Computed values

Formula, Symmetry, System, expt., Functional, Remark, Result
Sc3VO4Br4, Fmm2, external pressure of 6 GPa, -, rVV10, -, largest spin moment on one atom 1.560 μB
CuFe2IO6, R3, -, -, PBEsol, -, largest spin moment on one atom 3.480 μB
SrMn2As2, P-3m1, -, "SrMn2As2 (trigonal CaAl2Si2-type, P-3m1): ordered moment = 3.6 μB (for Mn, neutron diffraction)", HISS, not the ground state; doubtful: it relaxed to a cell whose proportions differ from the given one's by over 8%, largest spin moment on one atom 4.655 μB
RuAlCl6, R-3m, "+2% uniaxial deformation along [0001], cell otherwise fixed", -, rVV10, not the ground state, "largest spin moment on one atom 0.751 μB; energy relative to the unstrained cell 2.501 meV/atom; uniaxial stress, positive in tension 1.323 GPa"
CrSbF6, R-3, -, -, OFR2, -, largest spin moment on one atom 2.816 μB
SrTiF5, C2/c, external pressure of 1.5 GPa, -, r²SCANh, -, largest spin moment on one atom 0.761 μB
CaCoCu2O4, P4/mmm, -, -, HSE06, "doubtful: the cells may be in different spin or electronic states, so their differences needn't come from the stated change", largest spin moment on one atom 2.635 μB
NaMnCl3, R-3, "(11-20) biaxial strain, ε_∥ = +3%, ε_⊥ = 0", -, LDA, -, largest spin moment on one atom 4.623 μB
K2FeGeTe4, I-42m, -0.5% [001] uniaxial strain, -, M06-SX, -, "largest spin moment on one atom 3.636 μB; energy relative to the unstrained cell 0.287 meV/atom; uniaxial stress, positive in tension -0.275 GPa"
TiV2MoO6, R3, "biaxial ε_∥ = +2.4%, (11-20) plane", -, HSE06, doubtful, largest spin moment on one atom 2.256 μB
ZrMn2O6, P-31m, external pressure of 7.5 GPa, -, HSE06, not the ground state, largest spin moment on one atom 2.679 μB
rhombohedral EuOF, -, -, -, HSE06, -, largest spin moment on one atom 5.964 μB